- monoclinic K$_2$HgSnS$_4$ (space group C2): PBEsol heat of formation -0.75 eV atom⁻¹
- monoclinic C$_7$H$_3$F$_2$As (space group P2$_1$/m), at 2 GPa: HSE06+D3 lattice parameter along the a axis 3.692 Å, b lattice parameter 7.369 Å, length of lattice vector c 11.26 Å, calculated density 2.169 g cm⁻³, average nearest-neighbor distance 1.255 Å, distance from arsenic to the closest atom in its first coordination shell 1.653 Å
- monoclinic W$_2$N$_3$I$_3$ (space group Pm), in the U$_2$N$_3$I$_3$ lattice: HSE06 theoretical minimum direct band gap 0.984 eV
- trigonal CaSnTeO$_6$ (space group P312): mBJ theoretical band gap 4.91 eV
- triclinic Te$_2$O$_3$F$_2$ (space group P$\bar{1}$): OFR2 median photon energy of the optical transitions 6.720 eV
- Br (space group Cmce): HSE06+D3(BJ) theoretical band gap 2.56 eV
- monoclinic LiC$_2$S$_2$ (space group C2/m): MACE-MPA-0 (machine-learned potential) (remark: doubtful: it relaxed to a cell whose proportions differ from the given one's by over 8%) lowest zone-center optical phonon frequency (negative if imaginary) 48.68 cm-1
- cubic Pt$_2$Zn (space group Fd$\bar{3}$m): HSE06 heat of formation -0.10 eV atom⁻¹
- monoclinic MgVI$_4$ (space group C2/m), ferromagnetic alignment: LDA largest atomic spin magnetic moment 2.667 μB
- orthorhombic CuGeO3 (space group Pmma): optB88-vdW theoretical band gap 0.00 eV; vs experiment: optical gap 3.5 eV (roughly, at an unstated temperature, from the absorption edge)
- monoclinic Sc$_6$TeO$_4$ (space group C2/m): PBEsol theoretical band gap 0.00 eV
- tetragonal CsRbK$_2$Ca$_4$As$_4$ (space group I4mm): HSE06 atomic volume 35.1 A^3/atom
- rhombohedral CsRhS$_2$ (space group R3m): HSEsol+SOC theoretical minimum direct band gap 2.349 eV
- cubic CoAg$_3$ (space group Pm$\bar{3}$m): r2SCAN density of states N(E) averaged over approximately E$_F$ ± 0.2 eV 0.308 states/eV per atom, largest atomic spin magnetic moment 2.027 μB
- Hf3Mn3Ru4Ir2 (space group P4/mmm): PBEsol total magnetic moment per atom 0.95 μ_B/atom
- MgPdAu6 (space group I4/mmm): PBEsol (remark: doubtful: two programs disagree under PBEsol) refractive index at 589 nm 1.863, refractive index at 193 nm 1.482